First-principles data

As4 Pd4 Zr3 (I-42m) by DFT-HSE06 => calculated band gap 0.83 eV
Ti2WAl (P4/mmm) by SCAN => calculated band gap 0.00 eV
Al1 Nb1 O6 Sr2 (P4/mmm), [001] axis strained uniaxially by -2% by mBJ => calculated band gap 1.39 eV
rock-salt HgO, P = 12 GPa by MS2 => calculated band gap 0.00 eV [experiment: HgO (Pnma) at ambient pressure: band gap 1.9 eV (powder)]
MoFe2Pt3 (P4/mmm), -2.4% biaxial strain in the (001) plane by PBEsol+SOC => calculated band gap 0.00 eV
K1 La1 O6 Sn1 Zr1 (I-4), ε_biax = +2% in the (110) plane by DFT-PBEsol => calculated band gap 3.49 eV
NaFeClBr3 (P1), on the lattice of AgFeClBr3 by N12 => calculated band gap 0.97 eV
SnSb2Te4 (R-3m), at 3 GPa by rev-vdW-DF2 => calculated band gap 0.00 eV
C4H6I2N2Zn (Cmcm), at 2 GPa by MS1 => calculated band gap 4.15 eV
F3 K2 Li1 Mo1 O3 (R3) by DFT-PBEsol => calculated band gap 3.97 eV
CoAsS (Pca21) by GW (G0W0@PBE) => calculated band gap 1.24 eV [experiment: band gap 0.6 eV (cobaltite, 298 K)]
Br2 O6 Sb4 Sr1 (I4/mmm), ε_biax = +0.75% in the (001) plane by HSE06+D3 => calculated band gap 0.97 eV
Ge5 Mg3 P6 Sn1 (Cm) by DFT-HSE06 => calculated band gap 0.00 eV
Gd1 Sn1 (Pm-3m), in the unit cell of LaSn by DFT-r2SCAN => calculated band gap 0.00 eV
CoNi3Se4 (P-43m), -0.5% biaxial strain in the (110) plane by mBEEF => calculated band gap 0.00 eV
V4AgAuS8 (Cm) by rSCAN => calculated band gap 0.00 eV